Calculated properties

When YIn5N6 in C2/m (on the lattice of YSc5N6) is calculated with DFT-PBE, the calculated lowest direct band-gap energy E<sub>dir</sub> is 0.743 eV. We ran rev-vdW-DF2 on cubic K3Bi in Fm-3m and found that its mean atomic volume is 40.6 A^3/atom. Experiment gives K3Bi (P63/mmc) a volume of 45.17 Å³/atom (diffraction). When SiS2-type beryllium chloride (+2.4% biaxial strain in the (001) plane) is calculated with DFT-r2SCAN, the calculated lowest direct band-gap energy E<sub>dir</sub> is 7.506 eV. We ran rSCAN on AuSn3 in Pm-3m and found that its mean atomic volume is 24.5 A^3/atom. When Ru3Ir in Pmm2 (+0.75% biaxial strain in the (010) plane) is calculated with WC, the calculated electronic band gap is 0.00 eV. We ran PBE+D3 on an ultrathin sheet of germanium carbide (+1.6% uniaxial strain along a shortest lattice vector) and found that its calculated lowest direct band-gap energy E<sub>dir</sub> is 1.988 eV. When ScAlNb<sub>2</sub>O<sub>8</sub> in C222 (+3.6% biaxial strain in the (010) plane) is calculated with DFT-HSE06, the calculated electronic band gap is 3.16 eV. When ordered InGa<sub>0.5</sub>Al<sub>0.5</sub>O<sub>3</sub> in R3 is calculated with SevenNet-0 (machine-learned potential), the formation enthalpy is -1.97 eV/atom.